Computed values

Q: What does PBE give for Ge8SSe7 (Pm, monoclinic) ((001) plane strained biaxially by -1.5%)?
A: The conduction-band effective mass is 0.21 m₀.

Task: estimate the PBEsol result for the ruthenium iron silicide RuFe3Si4 (R3, rhombohedral) ((0001) plane strained biaxially by +1%).
Answer: E_strained − E_unstrained 3.167 meV atom⁻¹ and mean in-plane stress σ∥ (positive = tensile) 4.533 GPa

Q: What does SCAN give for SnGeO2 (P4/nmm)?
A: The theoretical band gap is 1.06 eV.

Q: What does WC give for NiAs-type nickel bismuthide ((11-20) plane strained biaxially by +1.6%)?
A: The density of states N(E) averaged over approximately EF ± 0.2 eV is 0.635 states/eV per atom.

Task: estimate the RPBE result for the cesium cadmium chloride Cs3CdCl5 (I4/mcm, tetragonal) (remark: doubtful).
Answer: hole effective mass mh* harmonically averaged over directions 2.683 m₀

Task: estimate the rev-vdW-DF2 result for Mo4STe7 (Cm, monoclinic) ((001) plane strained biaxially by -1%).
Answer: E_strained − E_unstrained 1.658 meV atom⁻¹ and mean in-plane stress σ∥ (positive = tensile) -1.014 GPa

Task: estimate the PBEsol result for In2AsP (P-4m2, tetragonal).
Answer: softest optical mode frequency at q = 0 (negative if unstable) 55.47 cm-1

Task: estimate the r2SCAN result for hafnium titanate (Pmc21, orthorhombic) ((100) plane strained biaxially by +1.5%).
Answer: hole effective mass mh* harmonically averaged over directions 3.411 m₀, E_strained − E_unstrained 4.053 meV atom⁻¹ and mean in-plane stress σ∥ (positive = tensile) 2.549 GPa

Q: What does PET-OMat-S (machine-learned potential) give for the lutetium manganese antimonide LuMn2Sb2 (P-3m1, trigonal)?
A: The mean atomic volume is 23.9 Å³ per atom.

Task: estimate the rSCAN result for WRu3 (P63/mmc).
Answer: E_form -0.05 eV atom⁻¹

Task: estimate the LDA result for a sheet of BiSbTe3 (+2% biaxial strain in its plane).
Answer: ionization potential 5.42 eV

Q: What does PBE give for InGaO3 (R32) (+2.4% biaxial strain in the (0001) plane)?
A: The lattice parameter a is 5.473 Å, the c lattice constant is 13.84 Å, the mass density is 6.452 g/cm³, the average distance from each atom to its closest neighbor is 2.081 Å, the minimum first-shell coordination distance d_min of O is 2.035 Å and the longest O–X distance (X = first-shell neighbor) is 2.141 Å.

Task: estimate the r2SCAN result for the W-Re compound W3Re (Immm, orthorhombic).
Answer: longest W–X distance (X = first-shell neighbor) 2.747 Å

Measurements on CdS (P63mc) find a Debye temperature of 219 K. Measurements on CdS (hexagonal, point group 6mm, P63mc) find a transverse speed of sound of 1800 m/s (single crystal, shear mode). Measurements on CdS (wurtzite, P63mc) find a longitudinal speed of sound of 4.24 km/s.
Task: estimate the PBEsol result for rocksalt cadmium(II) sulfide (Fm-3m, cubic).
Answer: polycrystalline longitudinal elastic wave velocity vl 4.717 km s⁻¹, S-wave velocity of the polycrystalline material 2.498 km s⁻¹ and Debye temperature from elastic constants 308.4 K

Experiment gives GaN (P63mc) a volume of 11.52 Å³/atom (diffraction).
Q: What does PBE give for B1 gallium(III) nitride?
A: The mean atomic volume is 9.8 Å³ per atom.

Experiment gives unstrained GaSe (2H) a band gap of 2.1 eV (indirect).
Task: estimate the HSE06 result for gallium(II) selenide (P63/mmc, hexagonal) (lattice parameters set to GaTe values).
Answer: theoretical band gap 0.64 eV

Task: estimate the PBEsol result for the strontium arsenide Sr3As4 (Fdd2, orthorhombic) (lattice parameters set to Sr3P4 values).
Answer: hole effective mass mh* harmonically averaged over directions 0.717 m₀

Q: What does AM05 give for AsNbSe4 (Cmmm)?
A: The E_form is -0.23 eV atom⁻¹.

Q: What does PBE give for Ga2PN (P-4m2) (at 2 GPa)?
A: The lattice parameter a is 3.546 Å, the c lattice constant is 4.988 Å, the mass density is 4.884 g/cm³ and the average distance from each atom to its closest neighbor is 2.114 Å.

Q: What does r2SCAN+D3(BJ) give for TaWS2Se2 (P-6m2) (+1.5% biaxial strain in the (0001) plane)?
A: The density of states N(E) averaged over approximately EF ± 0.2 eV is 0.423 states/eV per atom, the E_strained − E_unstrained is 6.979 meV atom⁻¹ and the mean in-plane stress σ∥ (positive = tensile) is 3.693 GPa.

As measured, TlCl (Pm-3m) has a volume of 29.68 Å³/atom (diffraction).
Q: What does PBEsol give for thallous chloride (Cmcm, orthorhombic)?
A: The mean atomic volume is 29.0 Å³ per atom.

Task: estimate the HSE06@PBE result for lanthanum zirconate pyrochlore (-2.4% strain along the [001] axis, no transverse cell relaxation).
Answer: theoretical Eg^dir 5.569 eV

Q: What does GW (G0W0 from PBE) give for AlBN2 (P3m1, trigonal)?
A: The theoretical band gap is 5.57 eV.

Measurements on ZrCo2 (Fd-3m) find a Debye temperature of 420 K (from elastic constants).
Task: estimate the PBEsol result for the Zr-Co compound ZrCo2 (Fd-3m, cubic).
Answer: Poisson's ratio (Hill) 0.293, polycrystalline longitudinal elastic wave velocity vl 6.225 km s⁻¹, S-wave velocity of the polycrystalline material 3.371 km s⁻¹ and Debye temperature from elastic constants 474.9 K